GeSSe (P3m1), freestanding sheet, 2L by r2SCAN+D3(BJ) => electron affinity (EA) 5.9 eV
orthorhombic InS by HSE06@PBE => calculated Eg^dir 2.245 eV [observed: smallest direct gap = 2.58 eV (orthorhombic, single crystal, 10 K, optical absorption)]
ordered MoSe0.25S0.75Te, freestanding sheet by PET-OMAD-S (machine-learned potential) (remark: doubtful: the cell and its end members may not have kept one structure) => mixing enthalpy ΔH_mix with respect to MoSTe and MoSeTe in the same 2D structure -1.599 meV per atom
ordered RuGe0.5Si0.5(110) surface (P4/mmm), 8.3 Å thick by PBEsol => surface energy σ 1.7 J/m^2
CoNiSi4(11-20) surface (R-3m), 5.7 Å thick by PBE => work function Φ 4.9 eV
Mo2S2SeTe (Cm) by PET-OMat-S+D3(BJ) (machine-learned potential) => Voigt–Reuss–Hill shear modulus 39.22 GPa, aggregate Young's modulus Y (VRH) 96.83 GPa, Poisson's ratio νH in the Hill approximation 0.234
NbSSe, sheet by PBEsol => density of states N(E) averaged over approximately EF ± 0.4 eV 0.696 states/eV per atom
SnSi2Ge3 (P3m1), (11-20) surface, 4.1 Å film, hydrogen-capped by PBE => electron affinity (EA) 3.1 eV
ordered SrZr0.5Ti0.5O3(100) surface (I4/m), 5.6 Å thick by PBEsol => surface energy σ 1.0 J/m^2
CdGa2S4 (Ama2) by PBEsol => volume 22 Å3/atom [observed: CdGa2S4 (I-4): volume = 22.37 Å³/atom (diffraction)]
ordered Cd0.75Hg0.25Te (P-43m) by Stillinger-Weber (force field) => volume 34 Å3/atom
Al3PAsSb (Imm2) by PBE => lattice parameter a 4.117 Å, b-axis length 4.119 Å, length of lattice vector c 17.43 Å, density 3.467 g/cm^3, average nearest-neighbor distance 2.489 Å, smallest interatomic separation 2.435 Å